1. orthorhombic SrAuAs (No. 63): SevenNet-l3i5 (machine-learned potential) volume 25.6 Å^3/atom
2. In3N2P (I-4m2): r2SCAN meta-GGA ρ 6.020 g/cm3, average nearest-neighbor distance ⟨dNN⟩ 2.252 Å, a-axis length 3.775 Å, unit-cell edge length c 15.62 Å, average of the 4 shortest interatomic distances from the In site 2.300 Å
3. rhombohedral LiAuH2 (No. 166): DFT-LDA calculated bandgap 0.00 eV
4. trigonal TaWNb2C4 (No. 156): PET-OMat-S (machine-learned potential) bulk modulus K 294 GPa
5. monoclinic Ca2O5I (No. 5): vdW-DF3-opt1 electronic density of states near the Fermi level (within about 0.2 eV) 0.305 states/eV per atom
6. rhombohedral LaAgSeTe (No. 166): DFT (PBEsol) volume 28.2 Å^3/atom
7. tetragonal Ta3ZrTi2N6 (No. 123): r2SCAN meta-GGA ρ 10.70 g/cm3, average nearest-neighbor distance ⟨dNN⟩ 2.133 Å, a-axis length 3.107 Å, unit-cell edge length c 13.08 Å, average of the 6 shortest interatomic distances from the Ta site 2.191 Å
8. rhombohedral Zr6Nb (No. 148): r2SCAN meta-GGA ρ 6.793 g/cm3, average nearest-neighbor distance ⟨dNN⟩ 2.892 Å, a-axis length 13.19 Å, unit-cell edge length c 3.118 Å, average of the 8 shortest interatomic distances from the Zr site 3.107 Å
9. RhNi2Al3 (P4/mmm): PET-OMat-S (machine-learned potential) volume 12.6 Å^3/atom
10. tetragonal PtAgCu (No. 107): PET-OMAD-S (machine-learned potential) elastic constant C44 75.73 GPa, polycrystalline Poisson's ratio ν (Hill average) 0.357, vL (polycrystal) 4.095 km s⁻¹, shear sound speed (polycrystalline) 1.932 km s⁻¹, Debye temperature from elastic constants 266.8 K
11. tetragonal Pd2AuZn3 (No. 123), at 5 gigapascals: OFR2 calculated bandgap 0.00 eV
12. KTaO3 (Pm-3m): r2SCAN meta-GGA volume 12.8 Å^3/atom [measured: volume 12.69 Å³/atom (298 K, diffraction)]
13. tetragonal Sr4SbBiO (No. 107): optPBE-vdW E_form -1.66 eV per atom
14. rhombohedral TiTa3V2N6 (No. 155): r2SCAN+SOC electronic density of states near the Fermi level (within about 0.4 eV) 0.336 states/eV per atom
15. rhombohedral B2PN (No. 160): r2SCAN meta-GGA E_form -0.34 eV per atom
16. hexagonal MoN (No. 194), -0.75% uniaxial strain parallel to [0001]: DFT-LDA volume 9.7 Å^3/atom [measured: unstrained MoN (P63mc): volume 10.01 Å³/atom (diffraction)]